Calculated properties

| Formula | Space group | Functional | Remark | ΔHf [eV/atom] | measured |
|---|---|---|---|---|---|
| Ga2Al2N3P | Cm | r2SCAN meta-GGA | - | -0.72 | - |
| AsFCl2 | Cm | r2SCAN+D3(BJ) | doubtful: it relaxed to a cell whose proportions differ from the given one's by over 8% | -1.31 | - |
| FeIn2Si | P6_3/mmc | r2SCAN meta-GGA | doubtful: it relaxed to a cell whose proportions differ from the given one's by over 8% | 0.23 | - |
| ZrTaSi | Imma | DFT (PBEsol) | - | -0.51 | - |
| Ti2Ge | P4/nmm | PET-MAD-S 1.6 (machine-learned potential) | - | -0.65 | - |
| TiCu4 | I4/m | HSE06 hybrid DFT | doubtful: it includes the strain energy of another functional's geometry | -0.03 | TiCu4 (Pnma): formation enthalpy = -27.65 kJ/mol (calorimetry) |
| ordered Ba0.5Sr0.5Y2O4 | F-43m | GAM | - | -2.93 | - |
| In2AlGaNSb3 | Pmm2 | rMS-RPBEl | - | 0.13 | - |
| Ga2AlP3 | Pmm2 | r2SCAN+rVV10 | doubtful: it includes the strain energy of another functional's geometry | -0.58 | - |
| SrRu2O6 | P-31m | HSE06 hybrid DFT | - | -1.33 | - |
| CdV2Te4 | C2/m | r2SCAN meta-GGA | - | -0.51 | - |
| Ru3PtNi2 | P3m1 | DFT (PBEsol) | - | 0.06 | - |
| Se2S | C2 | r2SCAN+D3(BJ) | doubtful: it relaxed to a cell whose proportions differ from the given one's by over 8% | 0.00 | - |
| Hf2SnTiO8 | Cmm2 | DFT (PBEsol) | - | -2.94 | - |
| AgNaSn2Cl6 | R3 | r2SCAN+D3(BJ) | doubtful: it includes the strain energy of another functional's geometry | -1.23 | - |
| ordered ZnS0.5Te0.5 | R3m | r2SCAN+SOC | doubtful: it includes the strain energy of another functional's geometry | -0.70 | - |